{"formula": "Li5SbO5", "sg": "C2/m, no. 12", "xc": "DFT-PBEsol", "a-axis length [Å]": 9.676, "b [Å]": 4.029, "c lattice constant [Å]": 5.805, "density [g/cm³]": 3.668, "average distance from each atom to its closest neighbor [Å]": 1.969, "β (conventional cell) [°]": 108.9, "measured": "a = 9.724, b = 3.984, c = 5.792 Å (powder neutron diffraction, on the paper's own axes)"}
{"formula": "Al2WMo", "sg": "C2/m", "case": "-1% biaxial strain in the (001) plane", "xc": "DFT-r2SCAN", "a-axis length [Å]": 5.380, "b [Å]": 8.452, "c lattice constant [Å]": 2.724, "density [g/cm³]": 9.275, "average distance from each atom to its closest neighbor [Å]": 2.677, "shortest center-to-vertex distance in the W coordination polyhedron [Å]": 2.677}
{"formula": "CaGe2", "sg": "P63mc", "case": "+2% biaxial strain in the (0001) plane", "xc": "DFT-PBEsol", "a-axis length [Å]": 4.073, "c lattice constant [Å]": 9.899, "density [g/cm³]": 4.328, "average distance from each atom to its closest neighbor [Å]": 2.712, "shortest center-to-vertex distance in the Ge coordination polyhedron [Å]": 2.580, "longest Ge bond length in the first coordination shell [Å]": 2.580}
{"formula": "CdZnGe4O10", "sg": "Amm2", "xc": "DFT-r2SCAN", "a-axis length [Å]": 10.25, "b [Å]": 3.356, "c lattice constant [Å]": 10.53, "density [g/cm³]": 5.765, "average distance from each atom to its closest neighbor [Å]": 1.855}
{"formula": "Cd2SeTe", "sg": "R-3m", "case": "+2.4% uniaxial strain along [0001]", "xc": "DFT-PBEsol", "a-axis length [Å]": 4.060, "c lattice constant [Å]": 20.93, "density [g/cm³]": 7.195, "average distance from each atom to its closest neighbor [Å]": 2.886, "shortest center-to-vertex distance in the Cd coordination polyhedron [Å]": 2.848, "longest Cd bond length in the first coordination shell [Å]": 2.999}
{"formula": "Rh6EuSi4", "sg": "P-6m2, no. 187", "xc": "PBE+U", "a-axis length [Å]": 7.063, "c lattice constant [Å]": 3.801}
{"formula": "NiCoSi4", "sg": "R-3m, no. 166", "case": "-2% (0001) biaxial strain", "xc": "DFT-r2SCAN", "a-axis length [Å]": 3.692, "c lattice constant [Å]": 18.73, "density [g/cm³]": 5.181, "average distance from each atom to its closest neighbor [Å]": 2.276, "shortest center-to-vertex distance in the Ni coordination polyhedron [Å]": 2.291, "longest Ni bond length in the first coordination shell [Å]": 2.349}
{"formula": "Al2BaSi2", "sg": "Pnma, no. 62", "case": "-1.5% (001) biaxial strain", "xc": "DFT-PBE", "a-axis length [Å]": 9.943, "b [Å]": 4.198, "c lattice constant [Å]": 11.00, "density [g/cm³]": 3.581, "average distance from each atom to its closest neighbor [Å]": 2.671, "shortest center-to-vertex distance in the Si coordination polyhedron [Å]": 2.495, "measured": "Al2BaSi2 (Pnma): a = 10.074, b = 4.226, c = 10.865 Å (10 K, diffraction, on the paper's own axes)"}
{"formula": "Ti4H5", "sg": "P-42m, no. 111", "case": "-3% (001) biaxial strain", "xc": "DFT-PBE", "a-axis length [Å]": 4.113, "c lattice constant [Å]": 4.711, "density [g/cm³]": 4.094, "average distance from each atom to its closest neighbor [Å]": 1.871, "shortest center-to-vertex distance in the Ti coordination polyhedron [Å]": 1.862, "longest Ti bond length in the first coordination shell [Å]": 1.903}
{"formula": "MoCoAl10", "sg": "R-3", "xc": "DFT (LDA)", "a-axis length [Å]": 4.850, "c lattice constant [Å]": 25.67, "density [g/cm³]": 4.045, "average distance from each atom to its closest neighbor [Å]": 2.639, "shortest center-to-vertex distance in the Mo coordination polyhedron [Å]": 2.696, "longest Mo bond length in the first coordination shell [Å]": 2.800}
{"formula": "ReMo3S5Se3", "sg": "Cm, no. 8", "case": "-2.4% (100) biaxial strain", "xc": "PBE+D3(BJ)", "a-axis length [Å]": 25.52, "b [Å]": 3.097, "c lattice constant [Å]": 5.381, "density [g/cm³]": 6.960, "average distance from each atom to its closest neighbor [Å]": 2.417, "shortest center-to-vertex distance in the Mo coordination polyhedron [Å]": 2.382}
{"formula": "MnP-type nickel monosilicide", "xc": "DFT-PBE", "a-axis length [Å]": 5.186, "b [Å]": 3.356, "c lattice constant [Å]": 5.619, "density [g/cm³]": 5.894, "average distance from each atom to its closest neighbor [Å]": 2.287, "shortest center-to-vertex distance in the Si coordination polyhedron [Å]": 2.287, "measured": "a = 5.178, b = 3.331 Å (orthorhombic Pnma, Pnma setting, powder XRD, on the paper's own axes), density 5.86 g/cm³ (B31 (MnP type))"}